First-principles data

Compound & Space group & Case & experimental value & Functional & Remark & Result \\
\hline
AlGaPSb & R3m, No. 160 & Sn-on-Ga substitution, 1 of 7 replaced & - & DFT-PBEsol & - & lattice parameter along the a axis 4.091 Å; lattice constant c 20.68 Å; mean dopant-site bond length (CN = 4) 2.729 Å; relative change in volume per atom 1.405 % \\
Ge₅HfN₈ & I4̄, No. 82 & - & - & DFT-PBEsol & - & lattice parameter along the a axis 6.957 Å; lattice constant c 6.907 Å \\
Hf₂N₅Zr₃ & C2/m, No. 12 & - & - & DFT-PBE & - & lattice parameter along the a axis 5.600 Å; lattice constant b 3.235 Å; lattice constant c 13.36 Å \\
Mg2GeSiO6 & R3 & In substituting for Si, 1 in 4 & - & DFT-PBE & - & lattice parameter along the a axis 4.981 Å; lattice constant c 13.92 Å; mean dopant-site bond length (CN = 6) 2.133 Å; relative change in volume per atom 4.410 % \\
O₈Sn₃Zn₂ & P6₃mc, No. 186 & Sb-on-Zn substitution (4-fold site), 1 of 4 replaced & - & DFT-r2SCAN & - & lattice parameter along the a axis 6.412 Å; mean dopant-site bond length (CN = 4) 2.181 Å; relative change in volume per atom 4.933 % \\
HfS₄Ti & P3m1, No. 156 & vanadium-on-Ti substitution, 1 of 4 replaced & - & r2SCAN+D3(BJ) & - & lattice parameter along the a axis 3.518 Å; lattice constant c 11.67 Å; mean dopant-site bond length (CN = 6) 2.417 Å; relative change in volume per atom -0.796 % \\
FeB-type LaSi & Pnma, No. 62 & In-on-Si substitution, 12.5% In substitution & - & DFT (LDA) & - & lattice parameter along the a axis 8.349 Å; lattice constant b 4.004 Å; lattice constant c 5.992 Å; mean dopant-site bond length (CN = 2) 2.660 Å; relative change in volume per atom 3.085 % \\
AsBi₄ITe₄ & C2/m, No. 12 & - & - & DFT-PBE & - & lattice parameter along the a axis 21.24 Å; lattice constant b 4.389 Å; lattice constant c 7.716 Å; mass per unit volume 7.178 g/cm3; average nearest-neighbour interatomic distance 3.090 Å; conventional unit-cell parameter β 95.16 degrees \\
O₅V₂ & Pnma, No. 62 & Cl-on-O substitution (site 2 of 4), 1 of 20 replaced & - & DFT-PBE & - & lattice parameter along the a axis 8.363 Å; lattice constant b 6.514 Å; lattice constant c 7.868 Å; d_avg (doped site to nearest atom) 2.218 Å; relative change in volume per atom -1.313 % \\
RuNiSi2 & P21 & - & - & DFT-PBEsol & - & lattice parameter along the a axis 4.557 Å; lattice constant b 4.599 Å; lattice constant c 4.558 Å; mass per unit volume 7.507 g/cm3; average nearest-neighbour interatomic distance 2.366 Å; conventional unit-cell parameter β 90.01 degrees \\
Al₃GaIn₂N₆ & Cm, No. 8 & Zr-on-In substitution (site 1 of 2), 1 of 6 replaced & - & DFT-PBEsol & - & lattice parameter along the a axis 12.04 Å; lattice constant b 3.247 Å; lattice constant c 7.754 Å; mean dopant-site bond length (CN = 4) 2.069 Å; relative change in volume per atom 0.725 % \\
Cu2OSe & C2 & Sb substituting for Se, 1 in 8 & - & DFT (LDA) & - & lattice parameter along the a axis 4.451 Å; lattice constant b 4.447 Å; lattice constant c 5.794 Å; mean dopant-site bond length (CN = 4) 2.543 Å; relative change in volume per atom 1.265 % \\
BeNi & - & (110) film, about 11 Å thick & - & DFT-PBEsol & - & lattice parameter along the a axis 2.584 Å; lattice constant b 3.654 Å; average nearest-neighbour interatomic distance 2.216 Å; thickness d from the bottommost to the topmost atom 9.260 Å \\
MoS₂ & - & As-on-S substitution in a sheet, 1 of 24 replaced & - & DFT-r2SCAN & - & lattice parameter along the a axis 3.194 Å; thickness d from the bottommost to the topmost atom 3.312 Å; mean dopant-site bond length (CN = 3) 2.558 Å; ΔA_atom/A_atom 0.681 % \\
C₃N₄Ti₇ & R3m, No. 160 & Zr-on-Ti substitution (site 6 of 7), 4.76% Zr substitution & - & DFT-r2SCAN & - & lattice parameter along the a axis 3.035 Å; lattice constant c 52.13 Å; mean dopant-site bond length (CN = 6) 2.224 Å; relative change in volume per atom 1.466 % \\
GaAl2N3 & P63mc & Ge substituting for Ga, 1 in 8 & - & DFT-PBE & - & lattice parameter along the a axis 3.163 Å; lattice constant c 15.37 Å; mean dopant-site bond length (CN = 4) 1.962 Å; relative change in volume per atom 0.791 % \\
HfO₈TiZr₂ & Pm, No. 6 & Cu-on-Ti substitution, 1 of 4 replaced & - & DFT-PBE & - & lattice parameter along the a axis 5.665 Å; lattice constant b 3.371 Å; lattice constant c 6.444 Å; mean dopant-site bond length (CN = 7) 2.171 Å; relative change in volume per atom 1.238 % \\
zinc-blende InSb & F4̄3m, No. 216 & - & a = 6.479 Å (298 K) & DFT-r2SCAN & - & lattice parameter along the a axis 6.557 Å \\
CdO & F-43m & - & - & DFT-PBEsol & - & lattice parameter along the a axis 5.073 Å \\
Ga₂In₂Se₃Te & R3m, No. 160 & - & - & r2SCAN+D3(BJ) & - & lattice parameter along the a axis 3.958 Å; lattice constant c 50.11 Å \\
Ga₄NP₃ & P4̄3m, No. 215 & - & - & DFT-PBE & - & lattice parameter along the a axis 5.270 Å \\
Ni6In2BiSb & Pmm2 & - & - & DFT-PBEsol & - & lattice parameter along the a axis 4.157 Å; lattice constant b 5.126 Å; lattice constant c 7.292 Å; mass per unit volume 9.753 g/cm3; average nearest-neighbour interatomic distance 2.489 Å; mean interatomic distance between indium and its 8 nearest neighbouring atoms 2.694 Å \\
InO₃Sc & P6₃/mmc, No. 194 & - & - & DFT-PBEsol & - & lattice parameter along the a axis 3.431 Å; lattice constant c 12.54 Å \\
FeMnNi₂ & Pmmm, No. 47 & - & - & DFT-PBEsol & not the ground state & lattice parameter along the a axis 2.442 Å; lattice constant b 3.550 Å; lattice constant c 4.901 Å; mass per unit volume 8.918 g/cm3; average nearest-neighbour interatomic distance 2.442 Å; minimum atomic pair distance r_min 2.442 Å \\
Ga3AlAs4 & Amm2 & Si substituting for As (next to 1 Al and 3 Ga), 12.5% Si & - & DFT-PBE & - & lattice parameter along the a axis 4.068 Å; lattice constant b 8.142 Å; lattice constant c 11.51 Å; mean dopant-site bond length (CN = 4) 2.434 Å; relative change in volume per atom -0.259 % \\
Cu₂S₃Sn & Cc, No. 9 & - & a = 6.653, b = 11.537, c = 6.665 Å (single crystal, single-crystal X-ray diffraction, on the paper's own axes), density = 4.708 g/cm³ (monoclinic, X-ray density) & DFT-PBEsol & - & lattice parameter along the a axis 6.589 Å; lattice constant b 11.41 Å; lattice constant c 6.612 Å; mass per unit volume 4.854 g/cm3; average nearest-neighbour interatomic distance 2.292 Å; conventional unit-cell parameter β 109.7 degrees \\
HfS₃Se₇Ti₄ & P3m1, No. 156 & P-on-S substitution (site 3 of 3), 16.7% P substitution & - & r2SCAN+D3(BJ) & - & lattice parameter along the a axis 3.546 Å; lattice constant c 29.62 Å; mean dopant-site bond length (CN = 3) 2.463 Å; relative change in volume per atom -0.655 % \\
W4S5Te3 & Cm & Ta substituting for W (next to 5 S and 1 Te), 1 in 8 & - & PBE+D3(BJ) & - & lattice parameter along the a axis 26.27 Å; lattice constant b 3.296 Å; lattice constant c 5.666 Å; mean dopant-site bond length (CN = 6) 2.502 Å; relative change in volume per atom 0.448 % \\
Ga & Cmce & - & a = 4.523, b = 7.661, c = 4.524 Å (diffraction, on the paper's own axes) & DFT-PBEsol & - & lattice parameter along the a axis 4.504 Å; lattice constant b 7.651 Å; lattice constant c 4.505 Å \\
AlBIn₂P₄ & Cm, No. 8 & - & - & DFT-PBEsol & - & lattice parameter along the a axis 14.12 Å; lattice constant b 3.794 Å; lattice constant c 6.705 Å; mass per unit volume 4.033 g/cm3; average nearest-neighbour interatomic distance 2.219 Å; conventional unit-cell parameter β 116.2 degrees \\
Al₂MgO₄ spinel & - & - & a = 8.08 Å (spinel, 299 K, X-ray diffraction) & DFT-PBE & - & lattice parameter along the a axis 8.166 Å \\
AlCuPt₂ & P4/mmm, No. 123 & Pb-on-Al substitution, 1 of 8 replaced & - & DFT (LDA) & - & lattice parameter along the a axis 3.926 Å; lattice constant c 3.528 Å; mean dopant-site bond length (CN = 12) 2.764 Å; relative change in volume per atom 2.411 % \\